First-principles data

Compound; Space group; Case; Method; Result; lab value
Ti4O7; P-1, triclinic; -; optB88-vdW; net moment 0.1 μB/atom; -
Ba3GeS5; Pnma, orthorhombic; -; revTPSS; energy of formation -1.7 eV/atom; -
skutterudite CeFe4P12; -; -; revPBE; "isotropic shear modulus 129 GPa; isotropic Young's modulus 303 GPa; isotropic Poisson's ratio 0.172; elastic constant C11 337 GPa; elastic constant C12 62.0 GPa; elastic constant C13 62.0 GPa"; -
RbCuZrS3; Cmcm, orthorhombic; using the r²SCAN-relaxed structure; HISS; calculated band gap 1.9 eV; band gap 1.44 eV (diffuse reflectance)